{"formula": "MgSiN2", "sg": "#160", "xc": "HSE", "calculated smallest direct gap [eV]": 2.833, "measured": "MgSiN2 (Pna21): smallest direct gap 6.35 eV (film, optical transmittance)"}
{"formula": "HfGe2N4", "sg": "#6", "xc": "GGA-PBE", "calculated smallest direct gap [eV]": 1.321}
{"formula": "HfZrO4 (hafnium zirconium oxide)", "sg": "#115", "case": "-0.8% biaxial strain in the (001) plane", "xc": "HSE06@PBE", "calculated smallest direct gap [eV]": 6.412}
{"formula": "La2MgSnO6 (lanthanum magnesium tin oxide)", "sg": "#225", "case": "at 10 GPa", "xc": "HSE", "calculated smallest direct gap [eV]": 4.499}
{"formula": "zinc-blende InP", "sg": "F-43m", "case": "+3.6% shear strain between [110] and [001]", "xc": "HSE06@PBE", "calculated smallest direct gap [eV]": 0.938, "measured": "unstrained InP (zincblende, F-43m): band gap 1.42 eV"}
{"formula": "SrZrO3 (strontium zirconium oxide)", "sg": "#8", "case": "on the lattice of CaZrO3", "xc": "GLLB-SC", "calculated smallest direct gap [eV]": 5.984}
{"formula": "CaSrSn2O6 (calcium strontium tin oxide)", "sg": "#225", "xc": "HSE06@PBE", "calculated smallest direct gap [eV]": 3.316}
{"formula": "monoclinic WO3", "sg": "#14", "case": "+1.6% biaxial strain in the (001) plane", "xc": "HSE06@PBE", "calculated smallest direct gap [eV]": 2.835, "measured": "unstrained WO3 (P21/c): smallest direct gap 3.5 eV (direct optical gap, photoelectrochemical)"}
{"formula": "Pb2SO5", "sg": "#12", "case": "+1% biaxial strain in the (001) plane", "xc": "HSE06@PBE", "calculated smallest direct gap [eV]": 4.459}
{"formula": "Mg3ZnO4 (magnesium zinc oxide)", "sg": "#221", "xc": "HSE06@PBE", "calculated smallest direct gap [eV]": 4.872}
{"formula": "Pt2S3Se", "sg": "#156", "case": "on the lattice of Sn2S3Se", "xc": "PBE+D3(BJ)", "calculated smallest direct gap [eV]": 0.957}
{"formula": "SnPtS3Se", "case": "2D sheet", "xc": "PBE0@PBE", "calculated smallest direct gap [eV]": 3.148}